According to DFT (PBE), AlGa<sub>2</sub>NAs<sub>2</sub> (space group No. 119) has a ΔH<sub>f</sub> of -0.18 eV/atom. At the HSE06@PBE level, In<sub>4</sub>Te<sub>2</sub>SeS (space group No. 156) (P3m1 configuration, 12% heteroatomic pairs) shows a calculated band gap of 0.49 eV. At the DFT-LDA level, a sheet of GaAgSSe (remark: doubtful) shows a work function Φ of 5.50 eV. According to DFT (PBE), K<sub>6</sub>Si<sub>2</sub>O<sub>7</sub> (space group No. 14) (under biaxial strain of +4.5% in the (100) plane, other dimensions fixed) has an E<sub>strain</sub> of 18.35 meV atom⁻¹ and a mean biaxial stress (tension positive) of 3.514 GPa. According to DFT (PBE), Li2NiMn3O8 (space group R-3m) (-1% biaxial strain in the (0001) plane) (remark: not the ground state) has a largest atomic spin magnetic moment of 2.432 μB, an E<sub>strain</sub> of 1.843 meV atom⁻¹ and a mean biaxial stress (tension positive) of -2.947 GPa. When LiNi0.5Mn1.5O4 (P4332) is measured, the ordered moment is 2.8 μB (for Mn, at 5 K, by neutron diffraction, on a powder). According to HSE06 hybrid DFT, TaYO<sub>4</sub> (space group No. 115) has a calculated minimum direct energy gap of 4.262 eV. As measured, TaYO4 (C2/c) has a band gap of 5.0 eV (transmittance). At the DFT (PBE) level, a sheet of NiI<sub>2</sub> shows a VBM depth below vacuum of 5.29 eV. According to DFT (PBEsol), W3Ge2Si4 (space group Fmm2) (+1.2% uniaxial strain along [010]) has a first-shell W bond distance (max.) of 2.700 Å and a mean ε<sub>trans</sub> of -0.159 %. According to r2SCAN meta-GGA, MoNb<sub>4</sub>N<sub>5</sub> (space group No. 166) (pressure: 10 GPa) (remark: doubtful) has an electronic density of states near the Fermi level (within about 0.2 eV) of 0.471 states/eV per atom. At the MACE-MPA-0 (machine-learned potential) level, scheelite-type ReNaO<sub>4</sub> (under biaxial strain of +3.6% in the (001) plane, other dimensions fixed) shows an E<sub>strain</sub> of 5.530 meV atom⁻¹ and a mean biaxial stress (tension positive) of 1.539 GPa. At the r2SCAN+rVV10 level, VMo<sub>2</sub>TiTe<sub>8</sub> (space group No. 6) (biaxial ε<sub>∥</sub> = -3.6%, (001) plane) shows a calculated band gap of 0.00 eV. According to r2SCAN meta-GGA, Sr2SnTiO6 (space group P4/mmm) has a mean atomic volume of 12.7 Å3/atom. According to DFT (PBE), InPS<sub>4</sub> (space group No. 82) (pressure: 4 GPa) has a hole effective mass (harmonic mean over directions) of 0.780 m0. At the DFT (PBE) level, SrCaRuO4 (space group I4mm) (remark: doubtful) shows a largest atomic spin magnetic moment of 0.179 μB. At the GLLB-SC level, a sheet of TiPtS2Se2 shows a calculated minimum direct energy gap of 1.271 eV. According to PET-OMat-S (machine-learned potential), Zn<sub>3</sub>MgO<sub>4</sub> (space group No. 9) (biaxial ε<sub>∥</sub> = -3%, (001) plane) has a mean atomic volume of 12.0 Å3/atom.